First-principles data

Si7C3 [R3m], +1.5% biaxial strain in the (0001) plane; GFN1-xTB (tight binding); V/N: 15.5 Å3/atom
alpha-MnS [Fm-3m]; GGA-PBE (remark: not the ground state); Debye temperature from elastic constants: 390.8 K; vs measured: Debye temperature = 299 K (NaCl type, 298 K, diffraction, X-ray Debye-Waller factors)
Fe3Co10Pt [P3m1]; GGA-PBEsol; V/N: 11.0 Å3/atom
tetragonal BaO₂ [I4₁/amd]; GGA-PBEsol (remark: doubtful); V/N: 24.5 Å3/atom; vs measured: BaO2 (I4/mmm): volume = 16.33 Å³/atom (diffraction)
tetragonal Bi₃Ba₄KO [I4/mcm], at the lattice parameters of KBa₄Sb₃O; SevenNet-0 (machine-learned potential); bulk modulus B: 23 GPa
rhombohedral AlYPAs [R3m]; r²SCAN (remark: doubtful: it includes the strain energy of another functional's geometry); E_form: -0.81 eV atom⁻¹
monoclinic Ti₃WSi₂Ge₂ [Pm], -3.6% (001) biaxial strain; r²SCAN; V/N: 14.7 Å3/atom
alpha-PbO2-type SiO₂; LDA; V/N: 7.6 Å3/atom; vs measured: SiO2 (P3121): volume = 12.58 Å³/atom (diffraction)
Ge₂PtS₃Se₃, two-dimensional (2D) nanosheet, at the lattice parameters of Sn₂PtS₃Se₃; GGA-PBE (remark: doubtful); electron band mass: 0.58 m_0
orthorhombic ZrSr₂GeO₆ [Amm2]; optB86b-vdW; electron band mass: 0.36 m_0
tetragonal Sn₄SeTe₃ [P4/mmm], -1.5% (001) biaxial strain; r²SCAN (remark: doubtful); E_strain: 6.459 meV per atom
Sn2TiSiO8 [I-4m2]; mBJ; orientationally averaged effective hole mass (harmonic average): 6.668 m_0
tetragonal Ni₉PtMn₂ [P4/mmm]; SCAN; D(E) averaged from about 0.4 eV below to about 0.4 eV above EF: 0.776 states/eV per atom; degree of spin polarisation around EF: -49.12 %; maximum spin magnetic moment on a single atom: 3.643 μ_B
Ag2TaNbO6 [P4/mmm], on the lattice of K2TaNbO6; PBE0@PBE; computed bandgap: 4.06 eV
AuCu3-type In₃Y; PET-MAD-S 1.6 (machine-learned potential); V/N: 24.5 Å3/atom; vs measured: volume = 24.33 Å³/atom (diffraction)
orthorhombic Ta₂O₅ [Pmm2], ε_biax = +2% in the (001) plane, all other strains zero; GGA-PBE; average nearest-neighbour interatomic distance: 1.966 Å; shortest center-to-vertex distance in the O coordination polyhedron: 1.931 Å; longest O bond length in the first coordination shell: 2.162 Å